DFT results

compound & space group & case & theory & calculated VBM–CBM gap [eV] & measured \\
\hline
Zn5S3Te2 & C2 & - & HSE06 & 2.56 & - \\
CaMoO$_4$ & Cmcm & - & GW (G0W0@PBEsol) & 6.14 & CaMoO4 (tetragonal scheelite, I41/a): band gap = 4.5 eV (single crystal, optical absorption) \\
LaSeO & I4/mmm & on the lattice of LaSO & PBEsol0 & 3.00 & - \\
InSn$_2$ & I4/mmm & - & r2SCAN+SOC & 0.00 & - \\
Hg$_3$ZnSTe$_3$ & R3m & - & B1WC & 0.00 & - \\
K$_2$HgTe$_2$ & I4/mmm & - & evGW0@r2SCAN & 3.32 & - \\
Ti$_3$Ga & Pm$\bar{3}$n & - & LDA & 0.00 & - \\
KN$_3$ & R$\bar{3}$m & - & evGW0@r2SCAN & 7.40 & - \\
BaMg$_2$O$_3$ & Immm & - & DSH & 6.16 & - \\
ZrV$_2$TaN$_4$ & P2/m & - & PBEsol & 0.00 & - \\
zircon-type ScVO$_4$ & - & - & HSE06 & 4.17 & optical gap = 3.49 eV (77 K, lowest band of the luminescence excitation spectrum) \\
Ru$_3$RhSn$_8$ & P422 & - & HSE06 & 0.00 & - \\
BaSrAgBi & F$\bar{4}$3m & under biaxial strain of +4.5% in the (111) plane & HISS & 0.23 & - \\
SSb$_2$SeTe & P2$_1$/m, monoclinic & +3% biaxial strain in the (010) plane, other dimensions held & r2SCAN+D3(BJ) & 0.54 & - \\
Ti$_2$C & Cmcm & - & PBEsol & 0.00 & - \\
LaPdGeC & P4/nmm & - & HSE12s+SOC & 0.00 & - \\
YScV$_2$O$_8$ & I$\bar{4}$ & biaxially strained by +1.5% in the (001) plane, cell otherwise fixed & DD-r2SCANH & 4.61 & - \\
chalcopyrite MgGeAs$_2$ & - & at p = 1.5 GPa & GLLB-SC & 1.76 & - \\
LuMoO4Br & P-1 & -0.8% uniaxial strain along [001] & DD-RSH-CAM+SOC & 4.20 & - \\
TiPdAu & I4mm & biaxially strained by -1.5% in the (110) plane, cell otherwise fixed & SCAN & 0.00 & - \\
C54 TiGe2 & Fddd & +1% biaxial strain in the (001) plane & HSE06 & 0.00 & unstrained TiGe2 (Fddd): band gap = 0 eV (metallic, no gap) \\
Na2YAuI5Br & P1 & - & LDA & 2.30 & - \\
pyrite-type SiO$_2$ & - & - & r2SCAN+D4 & 5.48 & SiO2 (amorphous, fused silica): band gap = 8.9 eV \\
1T-NbSe2 & P-3m1 & +0.75% uniaxial strain along [1-100] & r2SCAN+D3(BJ) & 0.00 & unstrained NbSe2 (2H, P63/mmc): band gap = 0 eV (a metal, no gap) \\